DFT results

layered hexagonal aluminium nitride by PBE (remark: without LO-TO splitting) → highest optical phonon frequency at Γ 675 1/cm [measured: AlN (F-43m): highest zone-centre phonon = 646 cm⁻¹ (film, infrared spectroscopic ellipsometry)]
Mn₄K₂O₇ (No. 162) by PBE+U → cell volume per atom 13.1 Å^3/atom
SnTiCaPbO₆ (No. 216) by HSE06 → theoretical minimum direct band gap 4.843 eV
AlInSc₂O₆ (No. 146), biaxially strained by -1% in the (0001) plane by r²SCAN → ΔE vs. the undeformed cell 3.010 meV/atom, mean in-plane normal stress in the tension-positive convention -4.203 GPa
Ni₃Cr (No. 166), biaxially strained by -2.4% in the (0001) plane by PET-OMat-S (machine-learned potential) → cell volume per atom 10.5 Å^3/atom
Hf₂LaNaO₆ (No. 38), P = 6 GPa by SCAN → theoretical Eg 4.23 eV
CPb3 (P-4m2), +3% biaxial strain in the (001) plane by PBEsol → cell volume per atom 27.8 Å^3/atom
SnPb₂GeF₈ (No. 99) by r2SCAN+rVV10 (remark: doubtful) → CBM effective mass 1.12 m_0
AlPt₂ (No. 164), in the Ni₂Al lattice by PBEsol (remark: doubtful: a control may not isolate what it is meant to, or may not be quite as described) → N(E) within ~0.2 eV of EF 0.317 states/eV per atom
B1 indium(III) nitride, uniaxial [001] strain of +1.6% by PBE → theoretical Eg 0.00 eV [measured: unstrained InN (P63mc): band gap = 0.7 eV (approximate)]
AlIn₃B₂N₆ (No. 8) by PBEsol → N(E) within ~0.4 eV of EF 0.081 states/eV per atom
Cu₂CdO₃ (No. 119) by PBEsol → net spin moment 0.31 μB per atom
ZrGeSi₂O₈ (No. 156) by PBE → CBM effective mass 0.72 m_0
phenacite-type germanium(IV) nitride, biaxially strained by +2% in the (0001) plane, cell otherwise fixed by r2SCAN+D3(BJ) (remark: doubtful) → hole effective mass mh* harmonically averaged over directions 3.640 m_0
As2FeGaO6 (R3) by PBE+U → hole effective mass mh* harmonically averaged over directions 1.522 m_0, largest local magnetic moment (spin contribution) 4.163 μB
ordered MgS₀.₂₅Te₀.₇₅ (No. 115) by PBE → formation energy from the elements -0.98 eV per atom